First-principles data

Formula  Symmetry  Case  Method  Remark  Result  experiment
Si5Ge6C  P3m1  +0.75% uniaxial strain along [0001]  DFT-HSE06  -  theoretical VBM–CBM gap 0.0 eV  -
Pd8Cu  I4/mmm, no. 139  -  GFN1-xTB (tight binding)  -  Hill-averaged shear modulus GH 23.16 GPa; polycrystalline Young's modulus (Hill) 65.87 GPa; elastic constant C11 179.9 GPa; elastic constant C12 110.3 GPa; elastic constant C13 132.1 GPa; elastic constant C33 156.2 GPa  -
RuIr6Ni  P4/mmm, no. 123  -  SevenNet-0 (machine-learned potential)  -  average volume per atom 14 Å³ per atom  -
CaRhCoP2  I-4m2  -  DFT-HSE06  -  theoretical VBM–CBM gap 0.0 eV  -
Sr2IrPt3In4  P-4m2, no. 115  keeping the Sr2IrPt3Al4 lattice  DFT-r2SCAN  -  bulk modulus B0 195 GPa  -
CaYFe2O5  P4/mmm, no. 123  -  DFT-HSE06  -  DOS within ~0.2 eV of EF 0.023 states/eV per atom; DOS spin polarization near EF -100 %; Hill-averaged shear modulus GH 61.95 GPa; polycrystalline Young's modulus (Hill) 163.3 GPa; elastic constant C11 299.2 GPa; elastic constant C12 177.9 GPa  -
AgHF2  P63/mmc  +0.8% biaxial strain in the (0001) plane  MS1  doubtful  harmonic mean of the directional hole effective masses 5.380 mₑ  -
Mg2ZrTaN4  P2/m, no. 10  -  DFT-r2SCAN  -  average volume per atom 11 Å³ per atom  -
CoMgGe  P4/nmm, no. 129  -  DFT-PBEsol  -  formation energy -0.3 eV/atom  -
TiMoN2  R-3m, no. 166  -  optPBE-vdW  -  DOS within ~0.2 eV of EF 0.580 states/eV per atom; mean magnitude of the group velocity on the Fermi surface 4.949 10⁵ m/s  -
Co2Ir2NiAg  Amm2, no. 38  -  BEEF-vdW  -  net magnetic moment μ 0.8 μ_B/atom  -
wurtzstannite Cu2ZnSnS4  -  biaxially strained by +2.4% in the (010) plane  SevenNet-l3i5 (machine-learned potential)  -  average volume per atom 21 Å³ per atom  unstrained Cu2ZnSnS4 (I-4): volume = 20.02 Å³/atom (293 K, diffraction)